Calculated properties

InN₂P in P3m1
functional: PBEsol
density: 5.030 g/cm³
avg. NN distance rNN: 1.802 Å
unit-cell parameter a: 2.969 Å
c-axis length: 7.516 Å
first-shell ⟨d⟩ at the P site: 1.544 Å

AuCdSn2 in P-6m2, P-6m2 order with 25% unlike pairs
functional: PBE
density: 8.785 g/cm³
avg. NN distance rNN: 2.915 Å
unit-cell parameter a: 4.509 Å
c-axis length: 23.48 Å

Hf₂O₈SiZr in Amm2
functional: PBE
density: 7.469 g/cm³
avg. NN distance rNN: 1.916 Å
unit-cell parameter a: 3.706 Å
b-axis lattice constant: 6.564 Å
c-axis length: 11.04 Å
average Si-site bond length (8 nearest neighbors): 2.157 Å

Br₆CdGe₂ in P-3m1
functional: rVV10
density: 4.558 g/cm³
avg. NN distance rNN: 2.851 Å
unit-cell parameter a: 4.054 Å
c-axis length: 18.87 Å
average Br-site bond length (3 nearest neighbors): 2.851 Å

AgAl₃Ni in R3m
functional: PBE
density: 5.343 g/cm³
avg. NN distance rNN: 2.650 Å
unit-cell parameter a: 2.851 Å
average Ni-site bond length (12 nearest neighbors): 2.719 Å

C₂SiTa in P6₃mc
functional: PBEsol
density: 7.948 g/cm³
avg. NN distance rNN: 1.956 Å
unit-cell parameter a: 3.201 Å
c-axis length: 10.97 Å
average Ta-site bond length (4 nearest neighbors): 2.071 Å

Al₄S₃Se in P3m1
functional: PBE+D3(BJ)
density: 2.650 g/cm³
avg. NN distance rNN: 2.347 Å
unit-cell parameter a: 3.591 Å
c-axis length: 15.89 Å
average Al-site bond length (4 nearest neighbors): 2.402 Å

BaCd₂P₂ in P-3m1
functional: PBEsol
density: 5.689 g/cm³
avg. NN distance rNN: 2.756 Å
unit-cell parameter a: 4.374 Å
c-axis length: 7.470 Å
average P-site bond length (4 nearest neighbors): 2.667 Å
lab value: a = 4.402 Å (powder, Guinier X-ray diffraction)